We ran r²SCAN on Si4C3Ge [Pmm2, orthorhombic] (at 3 GPa) and found that its a is 3.098 angstrom, its lattice parameter b is 6.720 angstrom, its lattice constant c is 4.649 angstrom, its density ρ is 3.791 g cm⁻³, its average distance from each atom to its closest neighbor is 1.948 angstrom and its minimum first-shell distance around Ge is 2.288 angstrom. We ran r²SCAN on Mg2PbS3 [P-3m1, trigonal] and found that its a is 3.827 angstrom, its lattice constant c is 9.660 angstrom, its density ρ is 4.770 g cm⁻³ and its average distance from each atom to its closest neighbor is 2.682 angstrom. We ran r²SCAN on Cu2HgSnS4 [I-42m, tetragonal] and found that its a is 5.587 angstrom, its lattice constant c is 10.93 angstrom, its density ρ is 5.593 g cm⁻³ and its average distance from each atom to its closest neighbor is 2.357 angstrom. When it is measured, a = 5.554, c = 10.911 Å (velikite, stannite type) and the density is 5.66 g/cm³ (tetragonal, X-ray density). When Rb2KTlI4 [P2/m, monoclinic] (+2.4% uniaxial strain along [100]) is calculated with r²SCAN, the a is 9.075 angstrom, the lattice parameter b is 5.087 angstrom, the lattice constant c is 8.762 angstrom, the density ρ is 4.013 g cm⁻³, the average distance from each atom to its closest neighbor is 3.594 angstrom and the minimum first-shell distance around Tl is 3.565 angstrom. When alpha-N [Pa-3, cubic] (at 1.5 GPa) is calculated with HSE06+D3, the a is 5.200 angstrom, the density ρ is 1.323 g cm⁻³, the average distance from each atom to its closest neighbor is 1.101 angstrom, the minimum first-shell distance around N is 1.101 angstrom, the d_max from N to its first coordination shell is 1.101 angstrom and the ΔV/V_0 is -17.53 %. In experiments on N2 (solid, Pa-3) at ambient pressure, the density is 1.026 g/cm³ (solid, low temperature). In experiments on N2 (α, Pa-3) at ambient pressure, a = 5.66 Å (15 K). When MnBeZn2O4 [I-42m] (-0.8% uniaxial strain along [110]) is calculated with HSE, the a is 4.465 angstrom, the lattice constant c is 8.540 angstrom, the density ρ is 5.046 g cm⁻³, the average distance from each atom to its closest neighbor is 1.790 angstrom, the minimum first-shell distance around Zn is 1.973 angstrom and the d_max from Zn to its first coordination shell is 1.973 angstrom. When ZrTe3 [P2_1/m, monoclinic] is calculated with r2SCAN+D3(BJ), the a is 5.909 angstrom, the lattice parameter b is 3.929 angstrom, the lattice constant c is 10.19 angstrom, the density ρ is 6.713 g cm⁻³, the average distance from each atom to its closest neighbor is 2.895 angstrom and the conventional unit-cell parameter β is 97.49 degrees. Experimentally, it has a = 5.892, b = 3.923, c = 10.097 Å (powder X-ray diffraction, on the paper's own axes) and a density of 6970 kg/m³. When SrLaAgSSe2 [Cmcm, orthorhombic] is calculated with HSE, the a is 4.269 angstrom, the lattice parameter b is 13.72 angstrom, the lattice constant c is 10.85 angstrom, the density ρ is 5.482 g cm⁻³ and the average distance from each atom to its closest neighbor is 2.739 angstrom. When LaPdIn2Si [Imm2, orthorhombic] is calculated with r²SCAN, the a is 4.296 angstrom, the lattice parameter b is 4.450 angstrom, the lattice constant c is 11.62 angstrom, the density ρ is 7.522 g cm⁻³ and the average distance from each atom to its closest neighbor is 2.739 angstrom. When D019 Fe3Sn is calculated with r²SCAN, the a is 5.484 angstrom, the lattice constant c is 4.353 angstrom, the density ρ is 8.384 g cm⁻³, the average distance from each atom to its closest neighbor is 2.545 angstrom and the d_max from Fe to its first coordination shell is 3.007 angstrom. In experiments on it, a = 5.44, c = 4.36 Å (D0_19, oxygen-stabilised phase). When TiSnO4 [I-4m2, tetragonal] is calculated with r²SCAN, the a is 3.853 angstrom, the lattice constant c is 10.20 angstrom, the density ρ is 5.059 g cm⁻³ and the average distance from each atom to its closest neighbor is 1.986 angstrom. We ran r²SCAN on Au3Cu [I4/mmm, tetragonal] and found that its a is 4.002 angstrom, its lattice constant c is 8.067 angstrom, its density ρ is 16.82 g cm⁻³ and its average distance from each atom to its closest neighbor is 2.830 angstrom. We ran r²SCAN on HfCoNiSi3 [R3m, rhombohedral] (at 2 GPa) and found that its a is 3.849 angstrom, its lattice constant c is 20.01 angstrom, its density ρ is 7.380 g cm⁻³, its average distance from each atom to its closest neighbor is 2.336 angstrom, its minimum first-shell distance around Co is 2.322 angstrom and its d_max from Co to its first coordination shell is 2.542 angstrom. We ran r²SCAN on Mg2Zn2STe3 [Pmm2] (+1% uniaxial strain along [100]) and found that its a is 4.330 angstrom, its lattice parameter b is 8.693 angstrom, its lattice constant c is 6.052 angstrom, its density ρ is 4.332 g cm⁻³, its average distance from each atom to its closest neighbor is 2.552 angstrom and its minimum first-shell distance around S is 2.455 angstrom. We ran HSE on Ga2Al2As3Sb [Cmm2, orthorhombic] (+3% uniaxial strain along [010]) and found that its a is 8.201 angstrom, its lattice parameter b is 8.459 angstrom, its lattice constant c is 5.722 angstrom, its density ρ is 4.517 g cm⁻³, its average distance from each atom to its closest neighbor is 2.499 angstrom and its minimum first-shell distance around Sb is 2.597 angstrom. We ran r²SCAN on Sc3Cu2Al [P4/mmm, tetragonal] and found that its a is 3.262 angstrom, its lattice constant c is 10.03 angstrom, its density ρ is 4.499 g cm⁻³, its average distance from each atom to its closest neighbor is 2.810 angstrom and its average distance from Al to its 14 nearest neighbors is 3.088 angstrom. When TiTaN [P4/mmm, tetragonal] is calculated with r²SCAN, the a is 2.934 angstrom, the lattice constant c is 4.404 angstrom, the density ρ is 10.63 g cm⁻³ and the average distance from each atom to its closest neighbor is 2.117 angstrom. We ran r²SCAN on Sc4AuZn3 [P4/mmm, tetragonal] and found that its a is 4.729 angstrom, its lattice constant c is 6.671 angstrom, its density ρ is 6.378 g cm⁻³ and its average distance from each atom to its closest neighbor is 2.889 angstrom. When GeGaSbSe [P3m1, trigonal] is calculated with r2SCAN+D3(BJ), the a is 3.956 angstrom, the lattice constant c is 8.052 angstrom, the density ρ is 5.221 g cm⁻³ and the average distance from each atom to its closest neighbor is 2.488 angstrom. When VCo3Ga2 [P4/mmm, tetragonal] is calculated with r²SCAN, the a is 2.711 angstrom, the lattice constant c is 9.385 angstrom, the density ρ is 8.842 g cm⁻³ and the average distance from each atom to its closest neighbor is 2.465 angstrom. We ran GGA-PBEsol on RbYIn2F6 [R3] (at 3 GPa) and found that its a is 6.572 angstrom, its lattice constant c is 14.54 angstrom, its density ρ is 4.745 g cm⁻³, its average distance from each atom to its closest neighbor is 2.282 angstrom, its minimum first-shell distance around F is 2.128 angstrom and its d_max from F to its first coordination shell is 2.424 angstrom. When In3AlAsSb3 [Amm2, orthorhombic] is calculated with r²SCAN, the a is 4.487 angstrom, the lattice parameter b is 8.979 angstrom, the lattice constant c is 12.70 angstrom, the density ρ is 5.268 g cm⁻³ and the average distance from each atom to its closest neighbor is 2.666 angstrom. When HfMo2O8 [P-3m1, trigonal] (-2.4% biaxial strain in the (0001) plane) is calculated with HSE06+D3, the a is 5.685 angstrom, the density ρ is 4.629 g cm⁻³, the average distance from each atom to its closest neighbor is 1.765 angstrom, the minimum first-shell distance around Mo is 1.691 angstrom and the d_max from Mo to its first coordination shell is 1.768 angstrom. When AlAs [P4_2/mnm, tetragonal] (-2.4% uniaxial strain along [110]) is calculated with r²SCAN, the a is 6.840 angstrom, the lattice constant c is 4.054 angstrom, the density ρ is 3.571 g cm⁻³, the average distance from each atom to its closest neighbor is 2.436 angstrom, the minimum first-shell distance around As is 2.430 angstrom and the d_max from As to its first coordination shell is 2.467 angstrom. In experiments on unstrained AlAs (F-43m), the density is 3.729 g/cm³ (300 K).